First-principles data

## ordered Hf0.5Ti0.5O2 [P21/c], (010)-oriented surface, film 9.5 angstroms in thickness
WC results
ionization potential: 7.62 eV

## tetragonal YOCl [P4/nmm], (100) surface, 9.8 Å film
PBE0@PBE results
ionization potential: 7.50 eV

## Al3NPAs [Imm2], (010) surface, 7.4 Å film
HSE06@PBE results
ionization potential: 5.21 eV

## gallium(II) sulfide [R-3m], 2D sheet, 3-layer
DFT (LDA) results
ionization potential: 5.82 eV
expt.: GaS (P63/mmc): ionisation energy = 6.5 eV (ultraviolet photoemission in ultrahigh vacuum)

## tin disulfide [Fd-3m], (001)-oriented surface, film 7.9 angstroms in thickness
DFT (r2SCAN) results
ionization potential: 6.21 eV
expt.: SnS2 (2H polytype, hexagonal layered, P-3m1): ionisation energy = 6.44 eV (single crystal, (001) face, 300 K, XPS valence band and secondary electron cut-off)

## pyrite-type platinum diphosphide [Pa-3], (001)-oriented surface, film 11.4 angstroms in thickness
hybrid DFT (HSE06) results
remark: doubtful: the step to a band edge, which was taken from another method's bands, may not hold here
ionization potential: 5.71 eV

## ordered Mg0.5Zn0.5O [P4/mmm], (110)-oriented surface, film 17.0 angstroms in thickness
DFT (r2SCAN) results
ionization potential: 4.62 eV

## hexagonal CdH2O2, 2D sheet, 3-layer
PBEsol+D3(BJ) results
ionization potential: 4.19 eV

## indium arsenide, (110) slab, approx. thickness 9 Å, N instead of the outermost As
r2SCAN+D4 results
ionization potential: 4.93 eV

## aluminium chloride [C2/m], 2D sheet, 3-layer
r2SCAN+D4 results
ionization potential: 8.17 eV

## ordered Sn0.5Si0.5O2 [Cmmm], (010)-oriented surface, film 12.9 angstroms in thickness
DFT (PBEsol) results
ionization potential: 7.31 eV

## ordered ZnS0.5Se0.5 [R3m], (11-20)-oriented surface, film 7.8 angstroms in thickness
hybrid DFT (HSE06) results
ionization potential: 6.52 eV